DFT results

LiCuO<sub>2</sub> (#12), (100)-oriented surface, 12.5 Å film | HSEsol (remark: doubtful: the step to a band edge, which was taken from another method's bands, may not hold here) | VBM depth below vacuum 7.68 eV
Mg3Zn2CdO6 (P31m), (10-10) surface, 5.0 Å film | HSEsol | VBM depth below vacuum 6.90 eV
In<sub>6</sub>TeSe<sub>3</sub>S<sub>2</sub>, two-dimensional (2D) nanosheet | PBE (remark: doubtful) | VBM depth below vacuum 6.09 eV
α-quartz SiO<sub>2</sub>, (0001)-oriented surface, 9.1 Å film | PBE | VBM depth below vacuum 8.37 eV; vs measured: SiO2 (amorphous): ionisation energy = 9.4 eV
Zr<sub>2</sub>Rh<sub>2</sub>BiSb (#160), (11-20)-oriented surface, 9.0 Å film | r²SCAN+rVV10 | VBM depth below vacuum 4.13 eV
GaS, two-dimensional (2D) nanosheet | HSE06 | VBM depth below vacuum 6.79 eV
CdZnTe<sub>2</sub> (#156), (11-20)-oriented surface, 13.3 Å film | PBEsol | VBM depth below vacuum 5.23 eV
Li2TaNbO6 (R-3), (11-20) surface, 5.2 Å film | vdW-DF-C09 | VBM depth below vacuum 6.81 eV
LiNbO<sub>3</sub>, film, in (10-11) orientation,, about 9 Å thick, with Se for the outermost O | PBE | VBM depth below vacuum 6.64 eV
BaLiTeF (#129), (100)-oriented surface, 6.7 Å film | rSCAN | VBM depth below vacuum 4.06 eV
3R-MoS2 (R3m), sheet, 3 layers | LDA (remark: doubtful) | VBM depth below vacuum 5.39 eV; vs measured: MoS2 (2H monolayer, P63/mmc): ionisation energy = 6.02 eV (monolayer, UPS)
InN (#216), (110)-oriented surface, 10.6 Å film | PBE | VBM depth below vacuum 5.07 eV
GeSi<sub>5</sub> (#119), (100)-oriented surface, 3.9 Å film, hydrogen-capped | LDA | VBM depth below vacuum 5.13 eV
SnO<sub>2</sub>, film, in (001) orientation,, about 8 Å thick | PBE0@PBE | VBM depth below vacuum 8.27 eV
InGaSe2 (P3m1), sheet, 4 layers | LDA (remark: doubtful) | VBM depth below vacuum 5.67 eV
CaF<sub>2</sub> (#225), (111)-oriented surface, 9.4 Å film | r²SCAN | VBM depth below vacuum 8.48 eV; vs measured: CaF2 (Fm-3m): ionisation energy = 11.96 eV (printed as work function, Fermi energy plus half the gap)